{"compound": "Ni5O4(SO4)2", "space_group": "C2/m", "method": "r2SCAN+U", "theoretical minimum direct band gap [eV]": 0.13}
{"compound": "monoclinic Cu2SiS3", "lab value": "band gap = 2.56 eV (powder)", "method": "HSE", "theoretical minimum direct band gap [eV]": 2.46}
{"compound": "Mg3WO6", "space_group": "R3", "method": "HSE", "theoretical minimum direct band gap [eV]": 5.01}
{"compound": "RbCrCl3", "space_group": "P3121", "method": "PBE+U", "theoretical minimum direct band gap [eV]": 1.20}
{"compound": "RbLi4F5", "space_group": "I41/amd", "method": "r2SCAN0", "theoretical minimum direct band gap [eV]": 11.24, "ρ [g/cm^3]": 3.25}
{"compound": "PbCO3", "space_group": "R3m", "lab value": "PbCO3 (Pnma): band gap = 4.4 eV", "method": "r²SCAN", "theoretical minimum direct band gap [eV]": 3.99}
{"compound": "CaPm2O4", "space_group": "Pbam", "method": "r²SCAN", "remark": "4f levels left out", "theoretical minimum direct band gap [eV]": 3.06}
{"compound": "PbTaO4", "space_group": "I-42d", "method": "r2SCAN+rVV10", "theoretical minimum direct band gap [eV]": 0.76}
{"compound": "SmFeO3", "space_group": "R3c", "lab value": "SmFeO3 (Pnma): optical gap = 2.06 eV", "method": "HSE", "remark": "4f levels left out", "theoretical minimum direct band gap [eV]": 3.88}
{"compound": "Cs3(NO2)2(N3)", "space_group": "Imm2", "method": "HSE", "theoretical minimum direct band gap [eV]": 4.43, "ρ [g/cm^3]": 2.78, "energy above the convex hull of competing phases [meV atom⁻¹]": 46}
{"compound": "C5H3NI2", "space_group": "Fmm2", "method": "HSE", "theoretical minimum direct band gap [eV]": 4.43}
{"compound": "YAcO2Cl2", "space_group": "Pmma", "method": "HSE", "theoretical minimum direct band gap [eV]": 6.23}
{"compound": "ZrSe2", "space_group": "P-3m1", "lab value": "smallest direct gap = 1.61 eV", "method": "GGA-PBE", "theoretical minimum direct band gap [eV]": 1.12}
{"compound": "ZrCl4", "space_group": "Pca21", "method": "HSE", "theoretical minimum direct band gap [eV]": 4.85}
{"compound": "Rb2CuRhBr6", "space_group": "Fm-3m", "method": "HSE", "theoretical minimum direct band gap [eV]": 1.46}
{"compound": "RbAuCl3", "space_group": "I4/mmm", "method": "HSE", "theoretical minimum direct band gap [eV]": 0.76}
{"compound": "Mn4SiTe2", "space_group": "I4/mmm", "method": "r2SCAN+rVV10", "theoretical minimum direct band gap [eV]": 0.60}
{"compound": "LiTlF4", "space_group": "Cmmm", "method": "r²SCAN", "theoretical minimum direct band gap [eV]": 3.74}
{"compound": "Rb2HgF4", "space_group": "R3m", "method": "HSE", "theoretical minimum direct band gap [eV]": 5.05, "energy above the convex hull of competing phases [meV atom⁻¹]": 31}
{"compound": "Ba3MoO6", "space_group": "R-3", "method": "HSE", "theoretical minimum direct band gap [eV]": 3.75, "ρ [g/cm^3]": 5.98, "energy above the convex hull of competing phases [meV atom⁻¹]": 25}
{"compound": "Ba2AgBSe4", "space_group": "Fddd", "method": "HSE", "theoretical minimum direct band gap [eV]": 2.84}
{"compound": "Hg3Cl2", "space_group": "I4/mmm", "method": "HSE", "theoretical minimum direct band gap [eV]": 2.52}
{"compound": "Rb2Li4UO6", "space_group": "P-3m1", "method": "HSE", "theoretical minimum direct band gap [eV]": 4.18}
{"compound": "Lu2CuRuO6", "space_group": "P21/c", "method": "HSE", "theoretical minimum direct band gap [eV]": 2.22, "ρ [g/cm^3]": 9.01}